CsBr (cesium bromide) (space group F-43m)
functional: r2SCAN+rVV10
density: 2.68 g/cm³
cohesive energy: 2.98 eV/atom
experiment: CsBr (CsCl type, Pm-3m): density = 4.44 g/cm³ (293 K); CsBr (Pm-3m): cohesive energy = 591 kJ/mol (heats of formation)

Cs2TeI6 (space group Fm-3m)
functional: r2SCAN+rVV10
density: 4.81 g/cm³
cohesive energy: 2.37 eV/atom
experiment: density = 4.7 g/cm³ (cubic)

ZnCr2O2Cl4 (space group C2/m)
functional: r2SCAN+rVV10
volume: 19.1 Å³/atom

RuPuSr2O6 (space group I4/m)
functional: r²SCAN
largest atomic moment: 3.41 μB
magnetisation: 0.00 T

Gd2NaCF3 (space group R3m)
functional: GGA-PBE
magnetic moment: 0.00 μB/atom

Li2GeO3 (lithium metagermanate) (space group Cmc21)
functional: PBE0
magnetic moment: 0.00 μB/atom

Sm2Mg3Tl (space group R-3m)
functional: r²SCAN
volume: 25.9 Å³/atom

TaTi4N5 (space group P-6m2)
functional: r²SCAN
bulk modulus: 307 GPa

OsFeO4 (space group I41md)
functional: HSE
volume: 10.6 Å³/atom

LuO4I (space group C2/m)
functional: HSE
volume: 14.6 Å³/atom

SnPt2U2 (space group P4/mbm)
functional: r²SCAN
volume: 22.6 Å³/atom

Re4AsP3 (space group R3)
functional: r²SCAN
magnetic moment: 0.00 μB/atom

MnNaF4 (space group R-3)
functional: GGA-PBE
largest atomic moment: 3.12 μB
magnetisation: 0.53 T
lead of parallel spins over the best other order: 3 meV per magnetic atom
experiment: MnNaF4 (P21/c): ordered moment = 3.5 μB (for Mn, 4 K, neutron powder diffraction)

WTi6MnO16 (space group Pmmm)
functional: r2SCAN+U
volume: 10.7 Å³/atom

NbNaCs2F6 (space group Fm-3m)
functional: r²SCAN
magnetic moment: 0.00 μB/atom

Mn3Cu3O8 (space group R-3m)
functional: r²SCAN
volume: 10.1 Å³/atom

KRbGe2Cl6 (space group P21)
functional: r2SCAN+rVV10
calculated band gap: 3.86 eV

MnLaSiO (space group P4/nmm)
functional: r²SCAN
density: 5.34 g/cm³
energy above competing phases: 88 meV/atom
cohesive energy: 5.44 eV/atom
states at Fermi level: 0.20 per eV per atom

NiMgO2 (space group C2/m)
functional: r²SCAN
largest atomic moment: 1.64 μB
magnetisation: 0.38 T
lead of parallel spins over the best other order: -78 meV per magnetic atom

Tl2UO4 (space group Pbam)
functional: r²SCAN
shear modulus: 18 GPa
Young's modulus: 46 GPa

KLuS2 (potassium lutetium sulfide) (space group P63/mmc)
functional: r²SCAN
volume: 24.7 Å³/atom
experiment: KLuS2 (R-3m): volume = 24.61 Å³/atom (301 K, diffraction)

Cs3P11 (space group Pbcn)
functional: HSE
calculated band gap: 2.67 eV

Os2CrGe (space group Fm-3m)
functional: r²SCAN
density: 15.52 g/cm³
energy above competing phases: 5 meV/atom
cohesive energy: 5.92 eV/atom
states at Fermi level: 0.05 per eV per atom

ReMgSr2O6 (space group I4/m)
functional: r²SCAN
magnetic moment: 0.10 μB/atom